{"compound": "ordered Mg₀.₅Hg₀.₅Se", "space_group": "Cc, no. 9", "method": "PBEsol", "average volume per atom [Å³ per atom]": 27.5}
{"compound": "CdSO4", "space_group": "C2/c", "method": "PBEsol", "average volume per atom [Å³ per atom]": 13.8, "experimental value": "CdSO4 (Pmn21): volume = 12.12 Å³/atom (diffraction)"}